Crystal  Symmetry  Theory  Remark  Result  measured
monoclinic Mg<sub>4</sub>Au<sub>2</sub>In<sub>5</sub>(2 0 -1) surface  P2/m, monoclinic  DFT-r2SCAN  -  γ<sub>surf</sub> 0.63 J m⁻²  -
tetragonal Cu<sub>2</sub>GaAlS<sub>4</sub>  I-4, tetragonal  DFT-r2SCAN  -  bulk modulus K 87 GPa  -
orthorhombic Hf<sub>3</sub>TaN<sub>2</sub>  Cmcm, orthorhombic  DFT-r2SCAN  -  net magnetic moment μ 0.00 μB per atom  -
MgHg2CdTe4  I-42m  Boltzmann equation in r²SCAN+rVV10  -  fractional contribution of intermode tunnelling to κ<sub>ph</sub> at T = 300 K from the phonon Boltzmann equation in r2SCAN 13.44 %; ratio of largest to smallest principal lattice thermal conductivity at 300 K from the phonon Boltzmann equation at the r²SCAN level 1.42; κ<sub>lat</sub> along the lowest-conductivity axis (T = 300 K, BTE, r²SCAN) 0.52 W/mK; mean relative spectral width of the phonon modes at 300 K from Boltzmann transport theory at the r²SCAN level 6.20 %; isotropically averaged lattice contribution to the thermal conductivity at 300 K (vdW-corrected r2SCAN) 0.70 W/mK  -
tetragonal Rh<sub>3</sub>Cu(1 1 0) surface  I4/mmm, tetragonal  DFT-r2SCAN  -  work function φ 4.70 eV  -
monoclinic La<sub>2</sub>Ag<sub>3</sub>Zn  Cm, monoclinic  DFT-r2SCAN  -  ΔH<sub>f</sub> -0.33 eV atom⁻¹  -
anti-CdI2-type dititanium oxide  -  Meep, on r²SCAN+D4  -  wire-grid PER at 248 nm 22.7 dB; transmission of the wire grid at 248 nm 49 %  -
rhombohedral Nb<sub>5</sub>Al<sub>2</sub>C<sub>3</sub>  R-3m, rhombohedral  DFT-r2SCAN  -  shear elastic modulus 134 GPa; elastic modulus (E) 330 GPa  -
chalcopyrite copper indium telluride  -  HSEsol  -  ΔH<sub>f</sub> -0.40 eV atom⁻¹  formation enthalpy -107.1 kJ/mol
monoclinic Ag<sub>2</sub>ZnSiO<sub>4</sub>  Pc, monoclinic  r²SCAN+rVV10  -  volume per atom 12.8 Å³/atom  volume 12.98 Å³/atom (diffraction)
Sr2HfO4  P42/ncm  AMSET (on r²SCAN's bands)  -  μ<sub>n</sub> (photodiode) 41.1 cm2/V·s; photodiode hole mobility μ<sub>h</sub> 2.1 cm2/V·s  -
cubic Ba<sub>3</sub>Ta<sub>4</sub>O<sub>12</sub>  Im-3m, cubic  DFT-HSE06  -  phonon mean free path at which the normalized cumulative κ<sub>L</sub> reaches 0.5 (BTE with HSE06, T = 300 K) 31.8 nm; HSE06-BTE ratio of four-phonon to total scattering for heat-conducting modes at T = 300 K 3.5 %  -
monoclinic LiSc<sub>2</sub>Mg<sub>8</sub>  C2/m, monoclinic  DFT-r2SCAN  -  e-ph-limited resistivity at 300 K, minimised over current direction 21.56 uOhm cm  -
monoclinic Y<sub>6</sub>PtS<sub>5</sub>(1 0 -1) surface  C2/m, monoclinic  DFT-r2SCAN  -  work function φ 2.73 eV  -
CuCd2GaTe4  I-42m  r²SCAN+rVV10  -  theoretical density 5.90 g/cm³; energy above the lowest-energy combination of other phases 24 meV/atom; cohesive energy 2.87 eV atom⁻¹  -
orthorhombic RbTl<sub>2</sub>NbO<sub>4</sub>  Imm2, orthorhombic  DFT-r2SCAN  with spin-orbit coupling  energy above the lowest-energy combination of other phases 36 meV/atom  -
orthorhombic KWSbO<sub>6</sub>  Ima2, orthorhombic  DFT-r2SCAN  -  shear elastic modulus 66 GPa; elastic modulus (E) 162 GPa  -
monoclinic MgCr<sub>2</sub>Se<sub>4</sub>(0 0 1) surface  C2/m, monoclinic  DFT-r2SCAN  -  valence band maximum below the vacuum level 5.53 eV  -
ferroelectric orthorhombic hafnium oxide(2 1 0) surface  -  DFT-r2SCAN  -  γ<sub>surf</sub> 1.57 J m⁻²  -
orthorhombic SbAsSe<sub>3</sub>  Pnma, orthorhombic  r²SCANh  -  net magnetic moment μ 0.00 μB per atom  -
tetragonal Sr<sub>3</sub>Ta<sub>2</sub>O<sub>8</sub>  I4<sub>1</sub>/a, tetragonal  DFT-r2SCAN  -  volume per atom 14.5 Å³/atom  -
tetragonal TbCu4Al8  #139  DFT-r2SCAN  -  r2SCAN electron-phonon resistivity at 300 K in the lowest-resistivity direction, including any SOC correction 12.68 uOhm cm  -
cubic hafnium oxysulfide (HfOS)  P2<sub>1</sub>3, cubic  DFT-r2SCAN  -  theoretical density 8.21 g/cm³; energy above the lowest-energy combination of other phases -4 meV/atom; cohesive energy 6.86 eV atom⁻¹  -
antifluorite potassium oxide  Fm-3m, cubic  r²SCAN+rVV10  -  net magnetic moment μ 0.00 μB per atom  -